Simulation summary

When unstrained LuVO4 (I41/amd) is measured, the band gap is 3.76 eV (optical absorption). Calculations on scheelite lutetium orthovanadate (+0.75% shear deformation between [001] and [100]) with r²SCAN yield a calculated minimum vertical band gap of 2.904 eV.
Calculations on trigonal PbBiPO6 (P312) with GGA-PBEsol yield an E_f of -1.41 eV atom⁻¹.
Calculations on CrGaSe3 (P21/m) (spins alternating (010) planes) with HSE06 yield a total magnetic moment per atom of 0.00 μB/atom.
With r²SCAN, we obtain for LiIn3P2Te2 (P-4m2) a calculated minimum vertical band gap of 1.129 eV.
Calculations on rhombohedral RuGaH6 (ruthenium gallium hydride) (R-3) with HSE06 (remark: doubtful: it relaxed to a cell whose proportions differ from the given one's by over 8%) yield an E_f of 0.30 eV atom⁻¹.
With GGA-PBEsol, we obtain for orthorhombic ScCoBC (Pmc21) a calculated bandgap energy of 0.00 eV.
Calculations on tetragonal V-Fe-Ir compound VFe6Ir (P4/mmm) with WC (remark: doubtful) yield a total magnetic moment per atom of 1.61 μB/atom.
With MACE-MPA-0 (machine-learned potential), we obtain for tetragonal CdMnO3 (cadmium manganese oxide) (I4/mcm) (remark: not the ground state) a lowest ω_opt(Γ) (< 0 if imaginary) of -159.7 cm⁻¹.